Calculated properties

Within DFT-PBEsol, hexagonal Ca$_{3}$FeN$_{3}$ (P6$_{3}$/m, no. 176) is found to have an average volume per atom of 15 Å^3/atom.
In the lab, YAs (Fm-3m) shows a volume of 24.21 Å³/atom (diffraction). Within DFT-PBE, rock-salt yttrium monoarsenide is found to have an average volume per atom of 25 Å^3/atom.